First-principles data

Compound; Space group; Case; Functional; Calculated band-gap energy [eV]; expt.
w-BN; #186; ε_biax = +1.6% in the (11-20) plane, all other strains zero; vdW-DF-cx; 5.2; unstrained BN (hexagonal, P63/mmc): band gap = 6.4 eV (approximate)
hexagonal ordered W0.5Mo0.5S2; #187; (0001) plane strained biaxially by -3%; GW (G₀W₀@LDA); 1.4; unstrained W0.5Mo0.5S2 (alloy, P63/mmc): band gap = 1.4 eV (photoluminescence at ambient conditions)
trigonal ordered K0.5Na0.5Cl; #164; -; GW (G₀W₀@PBE); 7.8; -
antiperovskite Li3OCl; -; (111) plane strained biaxially by +1.5%; HSE06 hybrid DFT; 6.4; -
LaZnPO; P4/nmm; -; GW (G₀W₀@PBE); 1.4; band gap = 1.5 eV (approximate)
monoclinic SnSi6Ge7; #5; (100) plane strained biaxially by +1%; BLYP; 0.6; -
monoclinic ordered MgBr0.5Cl1.5; #8; -; PBE+D3(BJ); 4.9; -
trigonal MgCd2S2Se; #156; -; GW (G₀W₀@PBE); 2.3; -